Formula  Space group  Case  Method  Remark  Result  expt.
Lu2Mn12P7  P-6  (11-20) surface  r2SCAN  -  γ$_{surf}$ 1.67 J/m^2  -
tetraindium triselenide (In$_4$Se$_3$)  Pnnm  -  evGW0 from r2SCAN  -  minimum direct band gap (evGW0) 0.82 eV  band gap 0.65 eV
Fe(C2H2N9)2·4H2O  P21/c  -  r2SCAN+rVV10  the magnetic order is undecided  net magnetization 0.00 μ_B/atom  -
HgCu$_2$PbTeSe$_3$  Cm  -  r2SCAN+rVV10  -  bulk elastic modulus 56 GPa  -
Pb$_3$B$_2$O$_6$  C2/m  -  HSE06  -  calculated band gap 3.72 eV  -
monoclinic AlGaO$_3$  C2/m  -  r2SCAN+rVV10  -  volume 9.9 Å3/atom  -
Bi$_2$BaO$_6$  P$\bar{3}$1m  neutral O-site vacancy, O-rich chemical potentials  r2SCAN  -  defect formation energy 1.77 eV  -
Ba$_6$YCrB$_6$O$_{18}$  R$\bar{3}$  -  HSE06  -  volume 13.8 Å3/atom  -
Al$_2$CdTi  P4/mmm  -  r2SCAN  -  net magnetization 0.00 μ_B/atom  -
Pd$_2$Th$_5$  C2/c  -  r2SCAN  -  mass density 11.34 g/cc; ΔE vs. competing phases 55 meV/atom; crystal binding energy relative to isolated atoms 5.80 eV atom⁻¹; N(E$_F$) 1.10 per eV per atom  -
(111)-oriented InSc$_2$S$_4$ surface  Fd$\bar{3}$m  -  r2SCAN  -  γ$_{surf}$ 0.45 J/m^2  -
Bi2PdO4  P4/ncc  -  r2SCAN  -  mass density 8.77 g/cc; ΔE vs. competing phases -16 meV/atom; crystal binding energy relative to isolated atoms 3.94 eV atom⁻¹  density 8.9 g/cm³ (tetragonal, Bi2CuO4 type, X-ray density, X-ray diffraction)
Bi$_2$TeS$_5$  Pmmn  -  HSE06  -  calculated band gap 0.77 eV  -
HgBe$_{15}$Ge$_{16}$P$_{32}$  P$\bar{4}$  -  HSE06  -  net magnetization 0.00 μ_B/atom  -
(001)-oriented PbZr$_3$C surface  Pnma  -  r2SCAN  -  γ$_{surf}$ 1.72 J/m^2  -
Ba2Nb2O7  C2/m  -  HSE06  -  calculated band gap 5.81 eV  -
AlZn$_2$O$_2$N  P6$_3$mc  -  HSE06  -  calculated band gap 3.22 eV  -
RhMg$_2$Sr  Cmcm  -  r2SCAN  -  bulk elastic modulus 41 GPa  -
Na2BaTa2O7  I4/mmm  -  r2SCAN+rVV10  -  mass density 6.72 g/cc; ΔE vs. competing phases 36 meV/atom; crystal binding energy relative to isolated atoms 6.38 eV atom⁻¹  -
(211)-oriented A15 Nb$_3$Sb surface  -  -  r2SCAN  on (211), with the saddle 0.62 eV below the gas  DFT-r2SCAN reaction barrier for H$_2$O dissociation starting from the free molecule and clean surface 0.00 eV  -
WHo$_6$O$_{12}$  R$\bar{3}$  -  HSE06  4f levels left out  calculated min. direct gap 4.51 eV; calculated E$_{gap}$ with SO coupling 4.33 eV  -
Nb$_7$Zr  R$\bar{3}$m  neutral Nb-site vacancy  r2SCAN  -  vacancy-induced change in total magnetic moment 0.00 μ_B  -
B2 ZnRh  -  -  r2SCAN  -  mass density 10.48 g/cc; ΔE vs. competing phases -41 meV/atom; crystal binding energy relative to isolated atoms 3.87 eV atom⁻¹; N(E$_F$) 0.47 per eV per atom  -
Au2SnSe2S  Cmc21  (100) surface  HSE06, as a correction to r2SCAN+rVV10  the crystal distorts in a learned potential  IP (HSE06, most stable facet) 5.33 eV; depth of the HSE06 conduction band minimum below the vacuum level 4.94 eV  -